First-principles data

Q: What does GGA-PBEsol give for MgCa4Te5 (space group R-3m) (external pressure of 6 GPa)?
A: The volume is 26.9 Å³/atom.

Task: estimate the GGA-PBEsol result for Y3AgPd2Si2Ge (space group Amm2) (+2% uniaxial strain along [100]).
Answer: volume 18.8 Å³/atom

Task: estimate the HSE result for WNb6TaC4 (space group P3m1) (external pressure of 2 GPa).
Answer: volume 13.6 Å³/atom

Task: estimate the PET-MAD-S 1.6 (machine-learned potential) result for Al3AsSb2 (space group Cm).
Answer: volume 22.1 Å³/atom

Task: estimate the MACE-MPA-0 (machine-learned potential) result for NiPdPtFe5 (space group Amm2).
Answer: volume 12.9 Å³/atom

Q: What does HSE give for BaFeNiP2 (space group F222) (remark: doubtful: the cell isn't fully relaxed)?
A: The volume is 19.2 Å³/atom.

Task: estimate the DFT-LDA result for Zn2Rh3Ba (space group P6/mmm) (under biaxial strain of -1.2% in the (0001) plane).
Answer: volume 16.9 Å³/atom

Task: estimate the HSE result for GaIn4P3As2 (space group Imm2).
Answer: volume 25.4 Å³/atom

Q: What does rev-vdW-DF2 give for N (space group P4_2/mnm)?
A: The volume is 20.4 Å³/atom.

Q: What does r2SCAN+D3(BJ)-ATM give for 4H-GeC (space group P63mc) (-1.5% uniaxial strain along [0001])?
A: The volume is 11.7 Å³/atom.

Q: What does GGA-PBEsol give for Sr4Ga6O12S (space group I-43m) (+0.75% biaxial strain in the (001) plane)?
A: The volume is 18.6 Å³/atom.

Q: What does HSE give for NbAlSr2O6 (space group Fm-3m)?
A: The volume is 11.7 Å³/atom.

Task: estimate the PET-OMat-S (machine-learned potential) result for BaLaMn2S5 (space group P4/mmm) (at 8 GPa).
Answer: volume 18.8 Å³/atom

Task: estimate the SOGGA11 result for Ru2SrSe6 (space group P-31m).
Answer: volume 22.2 Å³/atom

Q: What does MACE-MPA-0 (machine-learned potential) give for SnGeO3 (space group Cmcm)?
A: The volume is 14.5 Å³/atom.

Q: What does MACE-MPA-0 (machine-learned potential) give for CdCo7O8 (space group P3m1) (remark: not the ground state)?
A: The volume is 12.9 Å³/atom.

Q: What does r2SCAN+rVV10 give for MnS2 (space group P-3m1)?
A: The volume is 18.2 Å³/atom.
When MnS2 (Pa-3) is measured, the volume is 18.76 Å³/atom (diffraction).

Task: estimate the SevenNet-0 (machine-learned potential) result for Hf4CN (space group I41md).
Answer: volume 16.0 Å³/atom

Q: What does EAM (force field) give for C15 Co2Zr (under biaxial strain of +1.5% in the (001) plane)?
A: The volume is 14.1 Å³/atom.
Experimentally, unstrained Co2Zr (Fd-3m) has a volume of 13.89 Å³/atom (diffraction).

Q: What does HSE give for BiCsSSe (space group R3m) (under biaxial strain of +0.8% in the (0001) plane)?
A: The volume is 32.6 Å³/atom.

Q: What does GGA-PBEsol give for SnGaCuSe4 (space group I-4) (under biaxial strain of -2% in the (001) plane)?
A: The volume is 23.8 Å³/atom.

Q: What does GGA-PBEsol give for Al5In2P5Sb2 (space group R3m) (-3% strain applied along the [11-20] axis)?
A: The volume is 23.9 Å³/atom.

Task: estimate the r²SCAN result for NiCu5Co4 (space group P2/m) (+1.6% strain applied along the [100] axis).
Answer: volume 11.3 Å³/atom

Q: What does PET-OMAD-S (machine-learned potential) give for Au3PS4 (space group P-43m)?
A: The volume is 20.4 Å³/atom.